First-principles data

Formula & Space group & System & measured & Method & Result \\
\hline
anti-La2O3-type Mg$_3$Sb$_2$ & - & P = 3 GPa & Mg3Sb2 (P-3m1) at ambient pressure: shear modulus = 15.7 GPa (resonant ultrasound spectroscopy), Young's modulus = 41 GPa (approximate value) & PBEsol & modulus of rigidity (Hill average) 22.37 GPa; E$_{VRH}$ 59.41 GPa; stiffness matrix element C11 88.29 GPa; stiffness matrix element C12 51.94 GPa; stiffness matrix element C13 35.39 GPa; stiffness matrix element C33 95.62 GPa \\
ZnTe (zinc telluride) & - & - & shear modulus = 23.5 GPa, Young's modulus = 64 GPa (zincblende, isotropic polycrystal average), C11 = 71.3 GPa (cubic), C12 = 40.7 GPa (300 K), C44 = 31.1 GPa (cubic, single crystal, 298 K) & PBEsol & modulus of rigidity (Hill average) 24.48 GPa; E$_{VRH}$ 63.31 GPa; stiffness matrix element C11 72.23 GPa; stiffness matrix element C12 40.46 GPa; stiffness matrix element C44 32.71 GPa; highest zone-center phonon frequency of the computed cell 184.0 1/cm \\
NbRuSb half-Heusler & - & - & - & PBEsol & modulus of rigidity (Hill average) 71.03 GPa; E$_{VRH}$ 189.0 GPa; stiffness matrix element C11 282.4 GPa; stiffness matrix element C12 138.0 GPa; stiffness matrix element C44 70.27 GPa \\
CuAgI2 & P-4m2 & - & - & vdW-DF & modulus of rigidity (Hill average) 5.71 GPa; E$_{VRH}$ 15.97 GPa; VRH Poisson's ratio 0.399; longitudinal wave velocity of the polycrystalline aggregate 2.611 km s⁻¹; shear sound speed (polycrystalline) 1.069 km s⁻¹; Θ$_D$ (elastic) 109.8 K \\
zinc-blende germanium carbide & - & - & - & PBE+D3 & modulus of rigidity (Hill average) 152.2 GPa; E$_{VRH}$ 354.0 GPa; VRH Poisson's ratio 0.163; longitudinal wave velocity of the polycrystalline aggregate 8.091 km s⁻¹; shear sound speed (polycrystalline) 5.133 km s⁻¹; Θ$_D$ (elastic) 730.7 K \\
TlBiS$_2$ (thallium bismuth disulfide) & R$\bar{3}$m & - & - & PBEsol & modulus of rigidity (Hill average) 24.75 GPa; E$_{VRH}$ 63.28 GPa; stiffness matrix element C11 87.29 GPa; stiffness matrix element C12 26.34 GPa; stiffness matrix element C13 35.05 GPa \\
intermetallic TiTaW$_2$ & P4mm & - & - & MACE-MPA-0 (machine-learned potential) & modulus of rigidity (Hill average) 73.81 GPa; E$_{VRH}$ 195.7 GPa; stiffness matrix element C11 359.6 GPa; stiffness matrix element C12 143.2 GPa; stiffness matrix element C13 122.2 GPa; stiffness matrix element C33 233.5 GPa \\
AuPd2In & P-3m1 & - & - & PBEsol & modulus of rigidity (Hill average) 31.52 GPa; E$_{VRH}$ 88.16 GPa; stiffness matrix element C11 151.0 GPa; stiffness matrix element C12 123.2 GPa; stiffness matrix element C13 135.3 GPa; stiffness matrix element C33 280.1 GPa \\